Calculated properties

- tetragonal ordered MgTe$_{0.8}$S$_{0.2}$ (I$\bar{4}$), temperature: 900, bands: hse06, carriers: electrons, doping: 19: phonons at Γ and the response to a field (r2SCAN+rVV10) static permittivity, as AMSET was given it 7.2, polar phonon's effective energy 39 meV
- orthorhombic ZnInAsTe (Pmn2$_1$), temperature: 300: r2SCAN+rVV10 lattice thermal conductivity in its best direction at 300 K by the Boltzmann equation in r2SCAN 13.01 W/(m K), mean lattice thermal conductivity with one isotope of each element at 300 K by the Boltzmann equation in r2SCAN 11.72 W/(m K), share of the heat-carrying phonons' scattering that is by four-phonon collisions at 300 K by the Boltzmann equation in r2SCAN 14.8 %, free path beyond which half of the heat is carried at 300 K by the Boltzmann equation in r2SCAN 201.0 nm, lattice thermal conductivity along a at 300 K by the Boltzmann equation in r2SCAN 13.01 W/(m K), lattice thermal conductivity along b at 300 K by the Boltzmann equation in r2SCAN 10.67 W/(m K)
- orthorhombic Ta$_2$Pd$_3$Se$_8$ (Pbam): Boltzmann equation in r2SCAN+rVV10 share of the lattice thermal conductivity that is tunnelling between modes at 300 K by the Boltzmann equation in r2SCAN 1.00 %, ratio of the best direction's lattice thermal conductivity to the worst's at 300 K by the Boltzmann equation in r2SCAN 9.62, lattice thermal conductivity in its worst direction at 300 K by the Boltzmann equation in r2SCAN 2.15 W/(m K), mean width of the phonons, as a share of their frequency, at 300 K by the Boltzmann equation in r2SCAN 0.70 %, mean lattice thermal conductivity at 300 K by the Boltzmann equation in r2SCAN 8.55 W/(m K)
- LuAsO4 (I41/amd): perturbation theory (r2SCAN) electronic permittivity, as AMSET was given it 3.4
- ternary skutterudite Ge$_3$Ir$_2$Se$_3$ (R$\bar{3}$), (10$\bar{1}$4) face: r2SCAN surface energy 1.2 J/m2
- PdSi64 (P-43m): r2SCAN lattice thermal conductivity in its best direction at 300 K by the Boltzmann equation in r2SCAN 7.67 W/(m K), rise in the lattice thermal conductivity in r2SCAN at 300 K with one isotope of each element 2.1 %
- monoclinic Be$_2$Ge$_2$AsP$_3$ (C2): DD-r2SCANH with spin-orbit coupling excess of the least direct gap over the band gap by DD-r2SCANH 0.40 eV
- orthorhombic K$_2$SnO$_3$ (Pnma): r2SCAN+rVV10 volume 17 Å³/atom; vs expt.: volume = 17.66 Å³/atom (diffraction)
- perovskite DyCrO$_3$: r2SCAN+U (remark: 4f moments left out) net magnetic moment 0.0 μB/atom
- Ir2In3 (P-3m1): r2SCAN density 12.46 g/cm³, energy above competing phases 24 meV/atom, cohesive energy 4.52 eV/atom, states at Fermi level 0.61 per eV per atom
- tetragonal Ti$_4$NbIn$_3$ (I4/mmm): r2SCAN bulk modulus 117 GPa
- orthorhombic Na$_2$Mg$_3$F$_8$ (Cmcm): HSE06 calculated least direct gap 8.57 eV
- monoclinic YFeSbO$_6$ (C2): r2SCAN largest atomic moment 3.13 μB, magnetisation 0.00 T, lead of parallel spins over the best other order -6 meV per magnetic atom
- PbTe3 (P4/mmm): r2SCAN+rVV10 shear modulus 14 GPa, Young's modulus 39 GPa
- MnP-type WP, (210) face: r2SCAN work function 4.5 eV
- orthorhombic VCrC (P2$_1$2$_1$2): r2SCAN formation energy -0.3 eV/atom